Ni12AlSi3 (P4/mmm) by MACE-MPA-0 (machine-learned potential) => mean atomic volume 10.9 Å³ per atom
CrIr (P4/mmm) by SCAN => magnetic moment 0.00 μB per atom
Sr2Ru2CP2 (C2/m) by revTPSS => density of states within about 0.2 eV of the Fermi energy 0.495 states/eV per atom
Ti2WAl (P4/mmm, No. 123) by optPBE-vdW => mean atomic volume 16.3 Å³ per atom
UMn2Ge2 (I4/mmm, No. 139) by MS0 (remark: doubtful: the average over energy may be far from the value at the Fermi level itself, and can even change the other way) => density of states within about 0.2 eV of the Fermi energy 1.157 states/eV per atom
Ge3S2Te4 (P3m1, No. 156) by rev-vdW-DF2 => mean atomic volume 24.8 Å³ per atom
Ba2YAgO4 (P4/mmm, No. 123), at 20 GPa by LDA => mean atomic volume 16.3 Å³ per atom
Na6Si2O7 (P2/c, No. 13), -1% biaxial strain in the (001) plane by HSE06 => calculated min. direct gap 5.119 eV
hexagonal Gd2O3 (P-3m1) by HSE06+BSE (remark: doubtful: the k-points may have missed a band edge, or a crossing of bands) => spectral position of the lowest-energy bright exciton 5.280 eV
In4BiTe3 (I4/mmm) by r2SCAN => density of states within about 0.2 eV of the Fermi energy 0.361 states/eV per atom
Cr3Si-type V3Pt by HSE06 => density of states within about 0.2 eV of the Fermi energy 0.850 states/eV per atom
ScTi2NbO7 (Cmcm, No. 63) by r2SCAN => mean atomic volume 10.3 Å³ per atom
Sn5Pb3Si2 (Imm2, No. 44), -4.5% biaxial strain in the (010) plane by SevenNet-0 (machine-learned potential) (remark: doubtful: it relaxed to a cell whose proportions differ from the given one's by over 8%) => mean atomic volume 34.0 Å³ per atom
urea phase IV (CH4N2O), at 0.5 GPa by M06-SX => calculated min. direct gap 7.623 eV, hole effective mass (harmonic mean over directions) 3.456 m0
LaLiCdAs2 (P3m1), -1.5% biaxial strain in the (0001) plane by PBEsol => conduction-band effective mass 0.37 m0
Bi3Sb2Te2 (C2/m, No. 12) by PET-OMAD-S (machine-learned potential) => minimum optical phonon frequency ω_min at the Γ point (imaginary modes negative) 27.96 1/cm
CoPtAgCu (Pmm2, No. 25), on the lattice of CoNiAgCu by PBEsol+DMFT => maximum long-time d-shell magnetic moment in the paramagnetic phase 1.215 μB, largest instantaneous d-shell moment m_inst 1.712 μB, ratio of the quasiparticle effective mass to the band mass 3.122
ZrPt2Se6 (P-31m, No. 162) by rev-vdW-DF2 => heat of formation -0.60 eV/atom
Fe3Ir2Ni5 (P3m1, No. 156), +3% uniaxial strain along [0001] by PBEsol => density of states within about 0.2 eV of the Fermi energy 1.326 states/eV per atom, spin polarization near EF -23.39 %, largest local magnetic moment (spin contribution) 2.567 μB, strain energy Es 8.931 meV/atom, uniaxial stress (tension positive) 8.263 GPa
Ta6ON5 (I4/mmm) by r2SCAN => heat of formation -1.12 eV/atom
MnAuNiAl (Pmmm) by rMS-RPBEl (remark: not the ground state; doubtful: it includes the strain energy of another functional's geometry) => heat of formation -0.36 eV/atom
alpha-SeO2 by r2SCAN+D3(BJ) => mean atomic volume 14.5 Å³ per atom; vs experimental value: volume = 14.58 Å³/atom (139 K, diffraction)
Sr2Co3Sb4 (P-4m2, No. 115) by PET-OMat-S (machine-learned potential) => bulk elastic modulus 61 GPa
ordered Ba0.5Ca0.5MoO4 (I-4, No. 82) by HSE06 => conduction-band effective mass 2.31 m0